DFT results

formula; symmetry; case; experimental value; method; remark; result
GeSiO₄; F4̄3m; -; -; AM05; -; formation energy per atom -1.90 eV per atom
Sc₂BiF₉; Cmmm; -; -; DFT-PBEsol; -; "density 3.509 g/cm3; average nearest-neighbor distance ⟨dNN⟩ 2.040 Å; unit cell dimension a 5.901 Å; lattice parameter b 17.80 Å; lattice constant c 4.235 Å; average Bi-site bond length (6 nearest neighbors) 2.218 Å"
cristobalite-type GeO₂; P4₁2₁2; -; GeO2 (rutile, P42/mnm): band gap = 4.68 eV; HSEsol; -; calculated band gap 4.88 eV
WSiGe; P3₂12; ε_[0001] = +1.5%, uniaxial; -; DFT (LDA); -; calculated band gap 0.00 eV
rock-salt InSb; Fm-3m; -; InSb (F-43m): volume = 33.98 Å³/atom (diffraction); PET-OMat-S (machine-learned potential); -; atomic volume 29.0 Å3/atom
GaBAsSb; P3m1; -; -; DFT-HSE06; -; calculated band gap 0.00 eV
PbTiSr₂O₆; P4/mmm; -; -; SevenNet-l3i5 (machine-learned potential); -; lowest zone-centre optic mode frequency (negative when imaginary) -286.1 1/cm
Sc₂AgNaTe₂Se₂; P4/mmm; -; -; DFT-PBE; -; atomic volume 24.3 Å3/atom
NbMoW₂S₈; P3m1; under 4 GPa; -; GFN1-xTB (tight binding); -; atomic volume 16.0 Å3/atom
Fe₂Se₃O₉; P6₃/m; ε_[0001] = +3%, uniaxial; -; mBJ; not the ground state; net magnetization 0.71 μB/atom
L10 PdPt; -; biaxially strained by +1.5% in the (001) plane; -; DFT-PBE; -; "unit cell dimension a 2.835 Å; lattice constant c 3.863 Å; density 16.12 g/cm3; average nearest-neighbor distance ⟨dNN⟩ 2.784 Å; shortest center-to-vertex distance in the Pt coordination polyhedron 2.784 Å; largest Pt–ligand distance in the first coordination shell 2.835 Å"
Ni₂FeMn; C2/m; ε_[100] = +1%, uniaxial; -; MACE-MPA-0 (machine-learned potential); not the ground state; atomic volume 11.5 Å3/atom